DFT results

[PBEsol] Ag₃CuNi₂Sn₂ (No. 6), biaxially strained by +1% in the (001) plane: D(E) averaged from about 0.4 eV below to about 0.4 eV above E_F = 0.426 states/eV per atom, strain energy per atom = 1.438 meV/atom, ⟨σ_∥⟩ (tension positive) = 1.365 GPa
[PBEsol] kesterite Cu₂NiSnS₄, under biaxial strain of -2.25% in the (001) plane, other dimensions fixed (remark: doubtful): strain energy per atom = 11.21 meV/atom
[PBE] orthorhombic WP₂, uniaxially strained by -2% along [010]: volume per atom = 14.8 Å^3/atom; vs measured: unstrained WP2 (Cmc21): volume = 14.64 Å³/atom (diffraction)
[MACE-MPA-0 (machine-learned potential)] BaSrRu₂O₆ (No. 38), uniaxially strained by +1% along [001]: strain energy per atom = 0.578 meV/atom, stress along the uniaxial loading direction (positive for tension) = 1.412 GPa
[PBE] ordered Sn₀.₇₅Si₀.₂₅ (No. 156): crystal density = 4.950 g/cm³, average nearest-neighbor distance = 2.710 Å, unit-cell edge length a = 4.481 Å, lattice parameter c = 22.23 Å, average nearest-neighbor distance at the 4-coordinate Sn site = 2.780 Å
[PBE] Sr₂H₃I (No. 164), uniaxially strained by +1% along [1-100] (remark: doubtful): m_e* = 0.57 m₀
[LDA] Be2NiZnAl2 (Pm), at 12 GPa: D(E) averaged from about 0.4 eV below to about 0.4 eV above E_F = 0.301 states/eV per atom
[PBEsol] In3AlP4 (I-43m): crystal density = 5.357 g/cm³, average nearest-neighbor distance = 2.537 Å, unit-cell edge length a = 6.746 Å, average nearest-neighbor distance at the 2-coordinate P site = 2.587 Å
[PET-OMat-S+D3(BJ) (machine-learned potential)] Cs₆OCl₄ (No. 167), biaxially strained by +2% in the (0001) plane: volume per atom = 39.8 Å^3/atom; vs measured: unstrained Cs6OCl4 (R-3c): volume = 38.18 Å³/atom (diffraction)
[SCAN] WCu (No. 129) (remark: doubtful: it includes the strain energy of another functional's geometry): formation enthalpy = 0.36 eV/atom
[PBE0@PBE] MgCd₃Zn₃O₇ (No. 8), uniaxially strained by +1.6% along [001]: calculated band gap = 2.41 eV
[PBEsol] Li₂MnFeO₄ (No. 3), uniaxially strained by +0.75% along [010]: volume per atom = 8.7 Å^3/atom